{"compound": "monoclinic SnCdO₂", "space_group": "P2₁/m", "system": "lattice fixed to that of SnZnO₂", "method": "HSE06@PBE", "calculated band gap [eV]": 0.69}
{"compound": "GaAl5P6", "space_group": "P3m1", "method": "HSE06@PBE", "calculated band gap [eV]": 2.44}
{"compound": "monoclinic zinc metasilicate", "space_group": "Cm", "method": "HSE06", "calculated band gap [eV]": 2.76}
{"compound": "ZrTiO4", "space_group": "P21212", "method": "GLLB-SC", "calculated band gap [eV]": 4.83, "observed": "ZrTiO4 (alloy, Pbcn): band gap = 3.65 eV (diffuse reflectance at room temperature)"}